First-principles data

Calculations on Mn$_4$Fe in I4/m with MEAM (force field) (remark: not the ground state) yield a Voigt–Reuss–Hill shear modulus of 41.36 GPa, an aggregate Young's modulus Y (VRH) of 112.9 GPa, a single-crystal elastic constant C11 of 184.6 GPa, a single-crystal elastic constant C12 of 110.5 GPa, a single-crystal elastic constant C13 of 124.4 GPa and a single-crystal elastic constant C33 of 170.4 GPa.
With N12, we obtain for AlCd$_2$AgSe$_4$ in I$\bar{4}$2m (remark: doubtful) a static dielectric constant κ of 11.
With HSE06, we obtain for ordered Al$_{0.25}$In$_{0.25}$Ga$_{0.5}$OF in Amm2 a ΔH$_f$ of -2.4 eV/atom.
With HSE06, we obtain for SnAu$_2$Sb in R$\bar{3}$m a lowest optical phonon frequency at Γ (imaginary shown as negative) of 76.05 cm-1.
With SevenNet-0 (machine-learned potential), we obtain for K2HfTeO6 in Fm-3m a V/N of 13 Å³/atom.
With GFN1-xTB (tight binding), we obtain for rock-salt indium monophosphide in Fm$\bar{3}$m (remark: without LO-TO splitting) a highest-frequency Γ mode without LO–TO splitting of 237 cm-1. In the lab, InP (zinc blende (B3), F-43m) shows a highest zone-centre phonon of 306.9 cm⁻¹ (confocal micro-Raman).
Calculations on ordered ZnS$_{0.25}$Se$_{0.5}$Te$_{0.25}$ in I$\bar{4}$ with GAM yield an ε$_∞$ (isotropic average) of 6.688 and a mean long-wavelength refractive index of 2.586.
With r²SCAN+D3(BJ), we obtain for elemental selenium in C2/m (pressurized to 4 GPa) a lowest optical phonon frequency at Γ (imaginary shown as negative) of 40.33 cm-1.
Calculations on MgBa$_2$S$_2$Br$_2$ in I4/mmm (+2% isotropic strain within the (100) plane) with PET-OMat-S (machine-learned potential) yield an E(ε) − E(0) of 4.737 meV atom⁻¹ and a mean biaxial stress (tension positive) of 1.207 GPa.
Calculations on Zn$_2$HgCd$_3$Te$_6$ in Cm (+1% isotropic strain within the (100) plane) with PBEsol yield a lowest optical phonon frequency at Γ (imaginary shown as negative) of 25.09 cm-1.
With SevenNet-l3i5 (machine-learned potential), we obtain for Sn$_3$Pb$_5$ in R3m a bulk modulus K of 29 GPa.
Calculations on W$_3$TaTi$_2$ in Cmmm with PET-OMAD-S (machine-learned potential) (remark: without LO-TO splitting) yield a highest-frequency Γ mode without LO–TO splitting of 265 cm-1.
Calculations on L12 FePt3 in Pm-3m (+0.8% biaxial strain in the (001) plane) with PET-OMat-S (machine-learned potential) (remark: not the ground state) yield a V/N of 15 Å³/atom. Measurements on unstrained FePt3 (Pm-3m) find a volume of 14.42 Å³/atom (diffraction).
With evGW0@PBEsol, we obtain for GaZn$_2$AgTe$_4$ in I$\bar{4}$2m a calculated band-gap energy of 1.6 eV.
With PBEsol, we obtain for KF$_2$ in I4/mmm (remark: doubtful: the average over energy may be far from the value at the Fermi level itself, and can even change the other way) a density of states within about 0.4 eV of the Fermi energy of 0.899 states/eV per atom.
With PBEsol, we obtain for SnInAu$_2$ in I$\bar{4}$m2 a lowest optical phonon frequency at Γ (imaginary shown as negative) of 33.91 cm-1.
Calculations on BiYCd$_2$O$_6$ in R3 with vdW-DF3-opt2 yield a CBM effective mass of 0.25 m0.
With PBEsol, we obtain for ZnAg$_2$SiS$_2$Se$_2$ in Fmm2 (remark: doubtful) a static dielectric constant κ of 11.
With rVV10, we obtain for Cd4Sb3AsBr4 in Cm a density of 5.397 g/cm3, a mean NN distance of 2.741 Å, a lattice constant a of 9.665 Å, a lattice constant b of 8.499 Å, a unit cell dimension c of 9.730 Å and a conventional unit-cell parameter β of 111.4 °.
Calculations on Cu$_4$RbS$_3$ in P4/mmm (using the KCu$_4$S$_3$ cell parameters) with optB88-vdW (remark: doubtful: the average over energy may be far from the value at the Fermi level itself, and can even change the other way) yield a density of states within about 0.2 eV of the Fermi energy of 0.516 states/eV per atom.
Calculations on VSc$_2$C$_2$ in C2/c with r²SCAN yield a density of states within about 0.2 eV of the Fermi energy of 0.473 states/eV per atom.
Calculations on α-bismuth sesquioxide in P2$_1$/c (+0.8% isotropic strain within the (001) plane) with r²SCAN yield an E(ε) − E(0) of 0.714 meV atom⁻¹ and a mean biaxial stress (tension positive) of 0.836 GPa.
Calculations on PdNi3Ge2 in P4mm with PET-OMat-S (machine-learned potential) yield a Voigt–Reuss–Hill shear modulus of 32.33 GPa, an aggregate Young's modulus Y (VRH) of 90.95 GPa, a single-crystal elastic constant C11 of 185.2 GPa, a single-crystal elastic constant C12 of 159.3 GPa, a single-crystal elastic constant C13 of 124.9 GPa and a single-crystal elastic constant C33 of 282.2 GPa.
With r²SCAN, we obtain for SnCu$_3$Te$_4$ in I$\bar{4}$2m a lowest optical phonon frequency at Γ (imaginary shown as negative) of 58.97 cm-1.
Calculations on CdBeO$_2$ in I$\bar{4}$2d with r²SCAN yield a lowest optical phonon frequency at Γ (imaginary shown as negative) of 123.8 cm-1, an ε$_∞$ (isotropic average) of 4.247, a mean long-wavelength refractive index of 2.061 and a signed birefringence (n$_ε$ − n$_ω$) of -0.020.
Calculations on BiCa$_4$K$_4$As$_3$ in I4mm with r²SCAN yield an ε$_∞$ (isotropic average) of 5.450 and a mean long-wavelength refractive index of 2.334.
Calculations on GaMg$_2$CuS$_4$ in I$\bar{4}$ with HSE06 yield a calculated direct band gap of 2.965 eV and a m$_h$* (harmonic average over directions) of 0.823 m0.
Calculations on NiPt$_7$ in Fm$\bar{3}$m (+2% isotropic strain within the (001) plane) with WC (remark: doubtful) yield a net magnetization of 0.2 μ_B/atom.
Calculations on Sn$_3$CdZnO$_8$ in Cm with PBEsol (remark: doubtful) yield an ε$_∞$ (isotropic average) of 4.458 and a mean long-wavelength refractive index of 2.111.
Calculations on ordered In$_{0.75}$Ga$_{0.25}$P$_{0.5}$Sb$_{0.5}$ in Cm with LDA (remark: doubtful: it includes the strain energy of another functional's geometry) yield a ΔH$_f$ of -0.1 eV/atom.
With MS-B86bl, we obtain for Sr2PdAuN in P4/mmm a density of states within about 0.2 eV of the Fermi energy of 0.273 states/eV per atom.
With PBEsol, we obtain for ordered In$_{0.75}$Ga$_{0.25}$ in Pm$\bar{3}$m an isotropically averaged Drude plasma energy of 10.26 eV and a direction-averaged ρλ of 7.220 10⁻¹⁶ Ω m².